Simulation summary

orthorhombic NbTi3Si2Ge2 [Pmmm] was studied in PW91, where its N(E) within ~0.2 eV of E_F equals 0.604 states/eV per atom. Within GFN1-xTB (tight binding), InGaAlP3 [P3m1] is found to have a G_Hill of 33.18 GPa, a modulus of elasticity (Hill average) of 86.07 GPa, a C11 of 118.5 GPa, a C12 of 47.24 GPa, a C13 of 42.54 GPa and a C33 of 134.7 GPa. monoclinic Mg2CdZnO4 [C2/m] (+1% equibiaxial strain in (100)) was studied in GGA-PBEsol, where its distance from Mg to its farthest first-shell neighbor equals 2.223 Å and its strain perpendicular to the (100) plane equals -0.760 %. Within GGA-PBE, a free-standing 2D crystal of TaMoS4 (ΔL/L_0 = +1% along the in-plane direction orthogonal to a shortest lattice vector, other dimensions clamped) is found to have an E_vac − E_F of 6.0 eV. Within GGA-PBE, damiaoite (PtIn2) is found to have a lowest optical phonon frequency at Γ (imaginary shown as negative) of 128.4 cm^-1. tetragonal MgSnZn2O4 [P-42m] (-0.8% uniaxial strain parallel to [001]) was studied in mBJ, where its calculated electronic band gap equals 1.5 eV. Within GGA-PBEsol, trigonal Mg2Hg4S3Se3 [P3m1] is found to have a volume per atom of 26 Å^3/atom. B11 TiAg [P4/nmm] (+1.5% uniaxial strain along [100]) was studied in EAM (force field), where its lowest optical phonon frequency at Γ (imaginary shown as negative) equals 85.97 cm^-1. cubic Li2MgSn [Fm-3m] was studied in PET-MAD-S 1.6 (machine-learned potential) (remark: without LO-TO splitting), where its highest optical phonon frequency at Γ equals 348 cm^-1. Within GGA-PBEsol, trigonal InAlSbAs [P3m1] is found to have a volume per atom of 29 Å^3/atom. Within GGA-PBE, orthorhombic ZrCrNbN3 [Imm2] is found to have a formation energy from the elements of -1.1 eV per atom. HgTe [P63/mmc] was studied in r²SCAN (remark: doubtful), where its N(E) within ~0.2 eV of E_F equals 0.324 states/eV per atom. rhombohedral YSc4N5 [R-3m] (-0.8% equibiaxial strain in (10-10)) was studied in GGA-PBEsol, where its volume per atom equals 12 Å^3/atom. hexagonal Pd2AuNiGe2 [P-6m2] was studied in MACE-MPA-0 (machine-learned potential), where its C11 equals 173.4 GPa, its C12 equals 178.6 GPa, its C13 equals 96.59 GPa, its C33 equals 151.7 GPa and its C44 equals 10.52 GPa. tetragonal IrRu2 [I4/mcm] was studied in GGA-PBE, where its N(E) within ~0.4 eV of E_F equals 1.386 states/eV per atom. cubic TiNbCo4 [F-43m] was studied in GGA-PBEsol, where its volume per atom equals 12 Å^3/atom. Within r²SCAN+SOC, cubic Ta2MoGa [Fm-3m] is found to have a formation energy from the elements of -0.1 eV per atom. trigonal Ag2BiAsSnS6 [P312] was studied in r²SCAN, where its volume per atom equals 22 Å^3/atom. Within GGA-PBE, tetragonal tungstia (WO3) [P-421m] (+2.4% equibiaxial strain in (001)) is found to have an E_strain of 5.323 meV atom⁻¹ and an avg. in-plane stress (+ = tension) of 2.049 GPa. Within GGA-PBE, Ba2ZrPbO6 [P4/mmm] (-1% biaxial strain in the (110) plane) is found to have a length of lattice vector a of 6.022 Å, a unit cell dimension c of 4.245 Å, a crystal density of 7.218 g cm⁻³, an average nearest-neighbor distance ⟨d_NN⟩ of 2.276 Å, a smallest first-neighbour distance of oxygen of 2.069 Å and a distance from O to its farthest first-shell neighbor of 2.197 Å. Measurements on ZnF2 (P42/mnm) find a volume of 11.56 Å³/atom (diffraction). rutile ZnF2 [P42/mnm] was studied in PET-OMat-S (machine-learned potential), where its volume per atom equals 12 Å^3/atom. B2 rhodium aluminide was studied in GGA-PBEsol, where its N(E) within ~0.2 eV of E_F equals 0.266 states/eV per atom, its mean Fermi velocity ⟨v_F⟩ equals 5.694 10⁵ m/s, its G_Hill equals 100.4 GPa, its modulus of elasticity (Hill average) equals 260.5 GPa, its C11 equals 315.9 GPa and its C12 equals 162.5 GPa. Within SevenNet-0 (machine-learned potential), trigonal Nb6CN2 [P312] is found to have a lowest optical phonon frequency at Γ (imaginary shown as negative) of 117.5 cm^-1. rhombohedral Sc2PbHfO6 [R-3] (P = 3 GPa) was studied in GGA-PBE (remark: doubtful), where its hole effective mass (harmonic mean over directions) equals 2.693 mₑ.